{"compound": "Zn2In2S5", "space_group": "#160", "method": "HSE06+D3", "cell volume per atom [Å^3/atom]": 21.8, "measured": "volume 22.00 Å³/atom (diffraction)"}
{"compound": "Nb4CrMn3", "space_group": "P4/mmm", "method": "DFT-r2SCAN", "density of states N(E) averaged over approximately EF ± 0.2 eV [states/eV per atom]": 0.842, "spin polarization ratio near the Fermi energy [%]": -10.89, "maximum spin magnetic moment on a single atom [μB]": 2.210}
{"compound": "Cd3Hg2S3Te2", "space_group": "#119", "system": "uniaxial [001] strain of -1.2%", "method": "SevenNet-0 (machine-learned potential)", "cell volume per atom [Å^3/atom]": 30.2}
{"compound": "CrCu3", "space_group": "I4/mmm", "method": "SevenNet-l3i5 (machine-learned potential)", "remark": "not the ground state", "Voigt–Reuss–Hill shear modulus [GPa]": 36.06, "Young's modulus (Voigt–Reuss–Hill average) [GPa]": 98.79, "elastic stiffness c11 [GPa]": 155.9, "elastic stiffness c12 [GPa]": 111.7, "elastic stiffness c13 [GPa]": 114.8, "elastic stiffness c33 [GPa]": 143.9}
{"compound": "Mg4Pt2Ag", "space_group": "#166", "method": "DFT-HSE06", "computed bandgap [eV]": 0.00}
{"compound": "Cu4ZnGe", "space_group": "#2", "method": "DFT-r2SCAN", "formation energy from the elements [eV/atom]": 0.02}
{"compound": "Ge6SSe3Te2", "space_group": "P3m1", "system": "+2% biaxial strain in the (0001) plane", "method": "DFT-HSE06", "remark": "doubtful", "directional harmonic mean hole mass ⟨1/mh*⟩⁻¹ [m0]": 0.162}
{"compound": "CaIrO3-type Al2O3", "method": "DFT-HSE06", "maximum first-shell Al–neighbour separation r_max [angstrom]": 2.036}
{"compound": "GaAlSe2", "space_group": "#140", "method": "vdW-DF-C09", "remark": "doubtful: the gap is so narrow that the bands may be inverted", "electron effective mass m* [m0]": 0.31}
{"compound": "Ti2Rh", "space_group": "#139", "system": "uniaxial [001] strain of +1.5%", "method": "DFT-HSE06", "density of states N(E) averaged over approximately EF ± 0.2 eV [states/eV per atom]": 0.331, "mean magnitude of the group velocity on the Fermi surface [10⁵ m/s]": 5.512, "E_strain [meV per atom]": 2.222, "uniaxial stress (tension positive) [GPa]": 3.070}
{"compound": "Sr3V2O8", "space_group": "C2", "system": "-1.6% biaxial strain in the (001) plane", "method": "DFT-r2SCAN", "computed direct band gap [eV]": 4.211, "measured": "unstrained Sr3V2O8 (rhombohedral, R-3m): optical gap 3.85 eV (fundamental absorption boundary, optical absorption)"}
{"compound": "B2PSb", "space_group": "#26", "method": "r²SCAN+rVV10", "remark": "doubtful: it includes the strain energy of another functional's geometry", "formation energy from the elements [eV/atom]": 0.02}
{"compound": "Mo5Ge3", "space_group": "#140", "method": "HISS", "density of states N(E) averaged over approximately EF ± 0.4 eV [states/eV per atom]": 0.470}
{"compound": "CBr4", "space_group": "#121", "system": "under 2 GPa pressure", "method": "rVV10", "directional harmonic mean hole mass ⟨1/mh*⟩⁻¹ [m0]": 1.031}
{"compound": "MgMoO4", "space_group": "#15", "method": "DFT-HSE06", "electron effective mass m* [m0]": 2.32}
{"compound": "Co5Al", "space_group": "P-62m", "method": "PBEsol+SOC", "density of states N(E) averaged over approximately EF ± 0.2 eV [states/eV per atom]": 1.268, "maximum spin magnetic moment on a single atom [μB]": 1.381, "largest single-atom μ_orb (magnitude) [μB]": 0.073}